When La6AuTe5 (C2/m) is calculated with r2SCAN+rVV10, the V/N is 33.2 Å³ per atom.

When La4BiAsS2 (P2/m) is calculated with r2SCAN+rVV10, the V/N is 29.0 Å³ per atom.

We ran DFT-r2SCAN on Y8PtAu2 (C2/m) and found that its V/N is 27.1 Å³ per atom.

When Sc8Si3AsTe4 (R-3m) is calculated with DFT-r2SCAN, the V/N is 23.1 Å³ per atom.

We ran DFT-r2SCAN on G-phase Ti6Co7Al16 and found that its V/N is 13.8 Å³ per atom.

When LiMnCrO4 (Imma) is calculated with r2SCAN+U, the V/N is 9.8 Å³ per atom.

We ran DFT-r2SCAN on LaMg2P2 (P-3m1) and found that its V/N is 22.3 Å³ per atom.

We ran DFT-r2SCAN on LiTlPu2S4 (Cmcm) and found that its V/N is 25.0 Å³ per atom.

When orthorhombic CuGeO3 (Pmma) is calculated with r2SCAN+rVV10, the V/N is 11.7 Å³ per atom. When it is measured, the volume is 11.95 Å³/atom (diffraction).

We ran DFT-r2SCAN on Hf4GeC2P (P-6m2) and found that its V/N is 15.5 Å³ per atom.

When Hf3Zn2Ga4 (C2/m) is calculated with DFT-r2SCAN, the V/N is 16.7 Å³ per atom.

When CsBa2Al2F11 (I4/mmm) is calculated with DFT-r2SCAN, the V/N is 16.3 Å³ per atom.

When BaLa2VO5 (Immm) is calculated with r2SCAN+U, the V/N is 15.7 Å³ per atom.

When Ba5GaIr2O11 (Pnma) is calculated with DFT-r2SCAN, the V/N is 16.1 Å³ per atom.

When Y8PtS3 (P6_3mc) is calculated with r2SCAN+rVV10, the V/N is 27.0 Å³ per atom.

We ran DFT-r2SCAN on HfTi2N (Cmmm) and found that its V/N is 14.8 Å³ per atom.

When Na2TiV2Se6 (P-1) is calculated with DFT-r2SCAN, the V/N is 22.2 Å³ per atom.

When LaAu2Ga2 (P4/nmm) is calculated with DFT-r2SCAN, the V/N is 20.8 Å³ per atom.

When NiPd(NH3)4(C2O4)2·4H2O (I222) is calculated with r2SCAN+U+rVV10, the V/N is 8.9 Å³ per atom.

When Y5IrGe2 (Pnma) is calculated with DFT-r2SCAN, the V/N is 25.0 Å³ per atom.

We ran r2SCAN+rVV10 on Ca6S5 (C2/m) and found that its V/N is 24.7 Å³ per atom.

When Cs3LaCe2Te6 (C2/m) is calculated with r2SCAN+rVV10, the V/N is 42.4 Å³ per atom.

When Rb2ScInBr6 (R-3) is calculated with r2SCAN+rVV10, the V/N is 35.2 Å³ per atom.

When SrFeGe3 (I4mm) is calculated with DFT-r2SCAN, the V/N is 19.9 Å³ per atom.

When Y4RhAl12 (Im-3m) is calculated with DFT-r2SCAN, the V/N is 18.7 Å³ per atom.

When Lu2MgCrO6 (P-1) is calculated with r2SCAN+U, the V/N is 10.8 Å³ per atom.

We ran r2SCAN+U on PbCrO(BO3) (Pnma) and found that its V/N is 12.2 Å³ per atom. As measured, PbCrO(BO3) (Pnma) has a volume of 12.00 Å³/atom (diffraction).

When Na6CrH8 (Fm-3m) is calculated with DFT-r2SCAN, the V/N is 13.6 Å³ per atom.

We ran DFT-r2SCAN on Ni4ZnGa (C2/m) and found that its V/N is 11.3 Å³ per atom.

We ran DFT-r2SCAN on Y3CuAl3Ge2 (P-62m) and found that its V/N is 19.6 Å³ per atom.

When C13H18N4O3S (P-1) is calculated with r2SCAN+rVV10, the V/N is 9.1 Å³ per atom.

We ran DFT-r2SCAN on CrPtZn2 (Fm-3m) and found that its V/N is 14.1 Å³ per atom.